LaNi4Au (P-6m2), on the lattice of LaNi4Cu | DFT-PBEsol | DOS near E$_{F}$ (about ±0.2 eV) 0.917 states/eV per atom | degree of spin polarisation around E$_{F}$ -35.71 % | largest atomic spin magnetic moment 0.259 μB
orthorhombic ZrSiCSn (Pmm2) | DFT-PBE | DOS near E$_{F}$ (about ±0.2 eV) 0.698 states/eV per atom | average v$_{F}$ 3.580 10⁵ m/s
monoclinic Fe$_{3}$Pt$_{2}$Ni$_{5}$ (C2/m), biaxially strained by +3% in the (001) plane | DFT (LDA) | DOS near E$_{F}$ (about ±0.2 eV) 1.229 states/eV per atom | degree of spin polarisation around E$_{F}$ -67.58 % | largest atomic spin magnetic moment 2.861 μB
CaHfAs2 (R-3m), +1% biaxial strain in the (0001) plane, other dimensions held | rev-vdW-DF2 | DOS near E$_{F}$ (about ±0.2 eV) 0.138 states/eV per atom | strain energy 2.496 meV atom⁻¹ | half-trace of the in-plane stress tensor (compression negative) 1.710 GPa
B2 CoAl (Pm-3m) | DFT-PBE | DOS near E$_{F}$ (about ±0.2 eV) 0.385 states/eV per atom | average v$_{F}$ 3.370 10⁵ m/s
AlB2-type ScB$_{2}$, pressure: 3 GPa | DFT-PBEsol | DOS near E$_{F}$ (about ±0.2 eV) 0.304 states/eV per atom | average v$_{F}$ 6.100 10⁵ m/s
orthorhombic ScTa$_{2}$V (Pmm2) | WC | DOS near E$_{F}$ (about ±0.2 eV) 1.144 states/eV per atom | average v$_{F}$ 2.997 10⁵ m/s
hexagonal close-packed Ni, biaxially strained by +3% in the (0001) plane | revPBE | DOS near E$_{F}$ (about ±0.2 eV) 2.195 states/eV per atom | degree of spin polarisation around E$_{F}$ -84.11 % | largest atomic spin magnetic moment 0.659 μB | strain energy 17.51 meV atom⁻¹ | half-trace of the in-plane stress tensor (compression negative) 9.705 GPa [measured: unstrained Ni (Fm-3m): ordered moment 0.62 μB (for Ni, neutron scattering)]
rock-salt LaTe | DFT-r2SCAN | DOS near E$_{F}$ (about ±0.2 eV) 0.675 states/eV per atom | average v$_{F}$ 6.702 10⁵ m/s
cubic CuInAl (F$\bar{4}$3m), in the unit cell of AuInAl | SCAN | DOS near E$_{F}$ (about ±0.2 eV) 0.338 states/eV per atom | average v$_{F}$ 12.01 10⁵ m/s
cubic Ca$_{3}$Ga (Fm$\bar{3}$m), pressure: 6 GPa | DFT-PBEsol | DOS near E$_{F}$ (about ±0.2 eV) 0.745 states/eV per atom | average v$_{F}$ 3.369 10⁵ m/s
NiAs-type CrSe | WC (remark: not the ground state) | DOS near E$_{F}$ (about ±0.2 eV) 0.594 states/eV per atom | degree of spin polarisation around E$_{F}$ 36.55 % | largest atomic spin magnetic moment 3.453 μB [measured: ordered moment 2.9 μB (powder, for Cr, in the basal plane, neutron diffraction)]
monoclinic SnMoS$_{2}$Se$_{2}$ (P2/m) | MS2 | DOS near E$_{F}$ (about ±0.2 eV) 0.544 states/eV per atom
SnAl2SiO6 (P-6m2), at 3 GPa | DFT-PBE | DOS near E$_{F}$ (about ±0.2 eV) 0.227 states/eV per atom
PdBr$_{2}$, freestanding sheet, in the unit cell of NiBr$_{2}$ | DFT (LDA) | DOS near E$_{F}$ (about ±0.2 eV) 1.574 states/eV per atom
TaGaP (P-62m), +1.5% uniaxial strain along [0001], other dimensions held | DFT-PBE | DOS near E$_{F}$ (about ±0.2 eV) 0.486 states/eV per atom | strain energy 2.013 meV atom⁻¹ | σ$_{uniaxial}$ (tensile > 0) 2.560 GPa
tetragonal Ti$_{5}$Te$_{4}$ (I4/m), pressure: 8 GPa | r2SCAN+rVV10 | DOS near E$_{F}$ (about ±0.2 eV) 0.627 states/eV per atom
hexagonal Cd$_{2}$Bi (P$\bar{6}$m2) | DFT-r2SCAN | DOS near E$_{F}$ (about ±0.2 eV) 0.441 states/eV per atom | average v$_{F}$ 9.816 10⁵ m/s
NiCu3Al3 (Cm) | DFT-PBEsol | DOS near E$_{F}$ (about ±0.2 eV) 0.239 states/eV per atom
monoclinic PtPdSi$_{2}$ (P2$_{1}$/m) | SCAN | DOS near E$_{F}$ (about ±0.2 eV) 0.234 states/eV per atom
monoclinic AuAgSn$_{3}$ (C2), uniaxial strain ∥ [100]: +4.5% | revPBE | DOS near E$_{F}$ (about ±0.2 eV) 0.401 states/eV per atom
FePd (R-3m) | DFT-PBEsol | DOS near E$_{F}$ (about ±0.2 eV) 0.844 states/eV per atom | average v$_{F}$ 3.901 10⁵ m/s | degree of spin polarisation around E$_{F}$ -67.33 % | largest atomic spin magnetic moment 2.862 μB [measured: FePd (CuAuI type, P4/mmm): ordered moment 2.85 μB (for Fe)]
trigonal TiSnTaS$_{6}$ (P3m1), +2% (0001) biaxial strain, out-of-plane dimension fixed | DFT (LDA) | DOS near E$_{F}$ (about ±0.2 eV) 0.317 states/eV per atom
ReSeTe (P-6m2) | LDA (VWN) | DOS near E$_{F}$ (about ±0.2 eV) 0.983 states/eV per atom
orthorhombic TaNb$_{2}$CN$_{2}$ (Immm), biaxially strained by +1.5% in the (001) plane | DFT-PBE | DOS near E$_{F}$ (about ±0.2 eV) 0.453 states/eV per atom | strain energy 8.456 meV atom⁻¹ | half-trace of the in-plane stress tensor (compression negative) 8.078 GPa
Y2Ru3Ni (R-3m), +2% biaxial strain in the (11-20) plane | DFT-PBEsol | DOS near E$_{F}$ (about ±0.2 eV) 0.778 states/eV per atom | strain energy 8.168 meV atom⁻¹ | half-trace of the in-plane stress tensor (compression negative) 3.877 GPa
orthorhombic IrNiGe$_{2}$ (Pmn2$_{1}$), biaxially strained by +3% in the (001) plane | SCAN | DOS near E$_{F}$ (about ±0.2 eV) 0.242 states/eV per atom
cubic NiB (Pm$\bar{3}$m) | DFT-PBEsol | DOS near E$_{F}$ (about ±0.2 eV) 0.437 states/eV per atom | G$_{VRH}$ 82.81 GPa | VRH-averaged elastic modulus E 227.8 GPa | second-order elastic constant C$_{11}$ 380.1 GPa | second-order elastic constant C$_{12}$ 266.7 GPa | second-order elastic constant C$_{44}$ 106.7 GPa
trigonal PtCoPd (P3m1) | DFT-PBE | DOS near E$_{F}$ (about ±0.2 eV) 1.112 states/eV per atom | average v$_{F}$ 3.668 10⁵ m/s | degree of spin polarisation around E$_{F}$ -66.22 % | largest atomic spin magnetic moment 2.008 μB
B2 MgSc, uniaxial strain ∥ [110]: +2% | DFT-PBEsol | DOS near E$_{F}$ (about ±0.2 eV) 1.249 states/eV per atom | average v$_{F}$ 2.954 10⁵ m/s | strain energy 1.825 meV atom⁻¹ | σ$_{uniaxial}$ (tensile > 0) 1.391 GPa
cubic MnCoS (F$\bar{4}$3m), pressure: 1.5 GPa | DFT-PBEsol | DOS near E$_{F}$ (about ±0.2 eV) 0.608 states/eV per atom | average v$_{F}$ 2.523 10⁵ m/s | degree of spin polarisation around E$_{F}$ 99.71 % | largest atomic spin magnetic moment 3.111 μB
tetragonal YTiSi (P4/nmm) | DFT-r2SCAN (remark: doubtful: the cells may be in different spin or electronic states, so their differences needn't come from the stated change) | DOS near E$_{F}$ (about ±0.2 eV) 0.451 states/eV per atom